First-principles data

When tetragonal Al2 Th3 [P4/mbm, tetragonal] is calculated with PET-MAD-S 1.6 (machine-learned potential), the B0 is 56 GPa.

We ran GFN1-xTB (tight binding) on SnSi5C6 [Cm] and found that its B0 is 195 GPa.

We ran PET-OMat-S (machine-learned potential) on orthorhombic Al1 As2 Ga2 N1 [Imm2, orthorhombic] and found that its B0 is 84 GPa.

We ran PBEsol on monoclinic ordered Hf0.5Zr0.5Se2 [P21/m, monoclinic] and found that its B0 is 70 GPa.

When Cd4HgS5 [Imm2] is calculated with PBEsol, the B0 is 61 GPa.

We ran LDA on monoclinic Al1 Ga2 In1 Sb4 [Cm, monoclinic] and found that its B0 is 52 GPa.

We ran RPBE on fcc Co and found that its B0 is 191 GPa. As measured, Co (Fm-3m) has a bulk modulus of 182 GPa (300 K).

We ran optB88-vdW on TaTiN2 [Imm2] and found that its B0 is 299 GPa.

We ran PET-OMat-S (machine-learned potential) on hexagonal C3 Nb1 Ta2 [P-62c, hexagonal] (keeping the Ta2NbN3 lattice) and found that its B0 is 321 GPa.

When YLuO3 [R32] is calculated with MACE-MPA-0+D3(BJ) (machine-learned potential), the B0 is 149 GPa.

When hexagonal B4 N3 P1 [P-6m2, hexagonal] is calculated with GFN1-xTB (tight binding) (remark: doubtful: it relaxed to a cell whose proportions differ from the given one's by over 8%), the B0 is 117 GPa.

We ran PBE on tetragonal Cr1 N2 Ti1 [P4/mmm, tetragonal] (keeping the CrZrN2 lattice) and found that its B0 is 115 GPa.

When tetragonal C1 Ge1 Sn2 [P-4m2, tetragonal] is calculated with PBE, the B0 is 65 GPa.

We ran PW91 on B2 NiAl [Pm-3m] and found that its B0 is 160 GPa. Experimentally, it has a bulk modulus of 158 GPa.

When cubic perovskite KCdF3 is calculated with r2SCAN, the B0 is 66 GPa.

When hexagonal Ba3 Fe1 N3 [P63/m, hexagonal] is calculated with MACE-MPA-0 (machine-learned potential), the B0 is 45 GPa.